DFT results

Si3Ge3N8 [Pm] was studied in DFT (LDA) (remark: doubtful: it includes the strain energy of another functional's geometry), where its formation enthalpy equals -1.00 eV per atom.
Within PET-OMat-S (machine-learned potential), VCoSi [Pnma] is found to have a formation enthalpy of -0.59 eV per atom.
In₄B₂AsP₅ [Cm] was studied in PET-OMAD-S (machine-learned potential), where its formation enthalpy equals -0.07 eV per atom.
Al₄P₂AsSb [Pmm2] was studied in PET-OMat-S (machine-learned potential), where its formation enthalpy equals -0.43 eV per atom.
Within MACE-MPA-0+D3(BJ) (machine-learned potential), InGa₃Te₂SeS [Cm] is found to have a formation enthalpy of -0.42 eV per atom.
Within PET-OMAD-S (machine-learned potential), GaAlNP [Cm] is found to have a formation enthalpy of -0.56 eV per atom.
WMoS2Te2 [Cm] was studied in vdW-DF2 (remark: doubtful: it includes the strain energy of another functional's geometry), where its formation enthalpy equals -0.25 eV per atom.
Within RPBE, Ni₃Pb₂S₂ [R-3m] is found to have a formation enthalpy of -0.24 eV per atom.
Within PET-MAD-S 1.6 (machine-learned potential), MgCdZn₂S₄ [P3m1] is found to have a formation enthalpy of -1.11 eV per atom.
Cs2PbCdCl6 [P4/mmm] was studied in DFT-PBEsol (remark: doubtful: it includes the strain energy of another functional's geometry), where its formation enthalpy equals -1.54 eV per atom.
In experiments on GaN (P63mc), the formation enthalpy is -100 kJ/mol. cubic gallium(III) nitride was studied in DFT-PBE, where its formation enthalpy equals -0.46 eV per atom.
PdNiGeSi [Pmc2₁] was studied in DFT-PBE (remark: doubtful: it includes the strain energy of another functional's geometry), where its formation enthalpy equals -0.41 eV per atom.
Within PET-OMAD-S+D3(BJ) (machine-learned potential), HfZrSn2S8 [Pm] is found to have a formation enthalpy of -1.12 eV per atom.
A nanosheet of TlAlBr₄ [C2/m] (1 monolayer) was studied in vdW-DF-cx (remark: doubtful: it includes the strain energy of another functional's geometry), where its formation enthalpy equals -1.17 eV per atom.
Within SevenNet-0 (machine-learned potential), Hf3Co2RuB3 [Amm2] is found to have a formation enthalpy of -0.70 eV per atom.
In5GaSb6 [Cm] was studied in DFT-PBEsol, where its formation enthalpy equals -0.07 eV per atom.
Hf₂ZrTi₂N₅ [I4/mmm] was studied in DFT (LDA), where its formation enthalpy equals -2.15 eV per atom.
Within DFT-PBEsol, B₂NP [R3m] is found to have a formation enthalpy of -0.35 eV per atom.
In the lab, Ti2O3 (trigonal, R-3c) shows a formation enthalpy of -1521 kJ/mol (298 K). Th2S3-type titanium sesquioxide was studied in MACE-MPA-0 (machine-learned potential), where its formation enthalpy equals -2.95 eV per atom.
Within PET-OMat-S+D3(BJ) (machine-learned potential), Ga3Al5Sb8 [Cm] is found to have a formation enthalpy of -0.07 eV per atom.
WMo5 [C2/m] was studied in SevenNet-0 (machine-learned potential), where its formation enthalpy equals -0.01 eV per atom.
Sc₃In₂N₅ [R-3m] was studied in SevenNet-0 (machine-learned potential), where its formation enthalpy equals -1.07 eV per atom.
Within SevenNet-0 (machine-learned potential), Mg₂CdHg₂S₂Te₃ [Cm] is found to have a formation enthalpy of -0.57 eV per atom.
PtNiGeSi [Pmm2] was studied in DFT-PBEsol, where its formation enthalpy equals -0.41 eV per atom.